Simulation summary

Experiment gives SiO2 (amorphous, fused silica) a band gap of 9.0 eV (298 K). According to TPSSh, silicon(IV) oxide (space group P2_12_12_1, no. 19) has a calculated band-gap energy of 7.08 eV.
According to AM05, ZrAlNi6 (space group P4/mmm, no. 123) (in the ZrCoNi6 lattice) has a calculated band-gap energy of 0.00 eV.
At the HSE06 level, MgHg5S3Te3 (space group P3m1, no. 156) shows a calculated band-gap energy of 0.00 eV.
According to HISS, Ag2Zn2AlGaSe6 (space group P1, no. 1) has a calculated band-gap energy of 1.71 eV.
Experimentally, PdCoO2 (R-3m) has a band gap of 0 eV (delafossite, metallic, no gap). At the r2SCAN+rVV10 level, delafossite PdCoO2 (space group R-3m, no. 166) shows a calculated band-gap energy of 0.00 eV.
According to r2SCANh, LaYO2Te (space group I4mm, no. 107) (under biaxial strain of -2.4% in the (001) plane, other dimensions fixed) has a calculated band-gap energy of 2.54 eV.
At the r2SCANh level, bismuth(III) fluoride (space group P6_3/mmc, no. 194) shows a calculated band-gap energy of 6.67 eV.
According to LDA, Na2TaVS4 (space group P-6m2) has a calculated band-gap energy of 0.25 eV.
According to LDA, Y2N3 (space group P-3m1, no. 164) has a calculated band-gap energy of 0.00 eV.
According to HSE06, InScGe2O7 (space group C2, no. 5) has a calculated band-gap energy of 4.75 eV.
At the HSE12 level, Y2Pt4In3 (space group P-3m1) shows a calculated band-gap energy of 0.00 eV.
According to r²SCAN, V5Ir (space group Cmmm, no. 65) ((100) plane strained biaxially by +1.5%) has a calculated band-gap energy of 0.00 eV.
According to r²SCAN, HfTi4N (space group C2/c) has a calculated band-gap energy of 0.00 eV.
In the lab, unstrained CuAlTe2 (chalcopyrite, I-42d) shows a band gap of 2.06 eV (300 K). According to B3LYP, copper aluminium ditelluride (space group I-42d, no. 122) (under biaxial strain of +3% in the (001) plane, other dimensions fixed) has a calculated band-gap energy of 2.20 eV.
According to HISS, Sr2Pd3AuBi4 (space group P-4m2) has a calculated band-gap energy of 0.00 eV.
According to GGA-PBEsol, Ti3VPt2Si3 (space group P3m1, no. 156) has a calculated band-gap energy of 0.00 eV.